Computed values

PET-MAD-S 1.6 (machine-learned potential) predicts that AlC2Ta3 MAX phase (at 16 GPa) has a wavenumber of the lowest-lying optical phonon at the Brillouin zone centre (negative if imaginary) of 56.08 cm-1.
BEEF-vdW gives orthorhombic Ag4Al3 (Immm, orthorhombic) ((001) in-plane biaxial strain of -2%) a theoretical band gap of 0.0 eV.
HSE gives monoclinic H2La2SSeTe2 (Pm, monoclinic) (remark: doubtful: the cell and its end members may not have kept one structure) an energy relative to the composition-weighted average of LaHTeSe and LaHTeS in their Pm forms of 17.47 meV/atom.
MACE-MPA-0 (machine-learned potential) gives tetragonal AgHf5 (P4/mmm, tetragonal) (remark: without LO-TO splitting) a highest optical phonon frequency at Γ of 127 cm-1.
r²SCAN gives orthorhombic BaMo2O4 (Imma, orthorhombic) (remark: without LO-TO splitting) a highest optical phonon frequency at Γ of 583 cm-1.
HSE predicts that tetragonal PdPtSi4 (P4/mmm, tetragonal) has a DOS within ~0.2 eV of E_F of 0.230 states/eV per atom.
PET-OMat-S (machine-learned potential) gives rhombohedral Cd2CuMgO4 (R3m, rhombohedral) a shear modulus (VRH average) of 20.44 GPa, a Hill Young's modulus E_H of 57.39 GPa, an elastic modulus C11 of 133.8 GPa, an elastic modulus C12 of 79.87 GPa, an elastic modulus C13 of 76.46 GPa and an elastic modulus C33 of 164.2 GPa.
GGA-PBEsol predicts that orthorhombic Al2WZn (Fmmm, orthorhombic) (remark: doubtful: it relaxed to a cell whose proportions differ from the given one's by over 8%) has an atomic volume of 14 Å^3/atom.
LDA predicts that KNbO3 (P4mm) (-3% uniaxial strain along [001]) (remark: doubtful; without LO-TO splitting) has a highest optical phonon frequency at Γ of 581 cm-1. When unstrained KNbO3 (orthorhombic perovskite, Amm2) is measured, the highest zone-centre phonon is 602 cm⁻¹ (ceramic, 300 K, Raman scattering).
HSE gives orthorhombic Mg3SSe2 (Immm, orthorhombic) ((001) in-plane biaxial strain of +2%) a theoretical band gap of 2.8 eV.
HSE06+D3 gives orthorhombic CClN (Pmmn, orthorhombic) (remark: without LO-TO splitting) a highest optical phonon frequency at Γ of 2350 cm-1. Measurements on it find a highest zone-centre phonon of 2210 cm⁻¹ (polycrystal, 78 K, Raman).
PET-OMat-S (machine-learned potential) predicts that monoclinic As2W (C2/m, monoclinic) ((010) in-plane biaxial strain of -1.2%) has a total energy per atom referenced to zero strain of 4.256 meV/atom and an average in-plane stress (σ_xx + σ_yy)/2 (tensile > 0) of -3.354 GPa.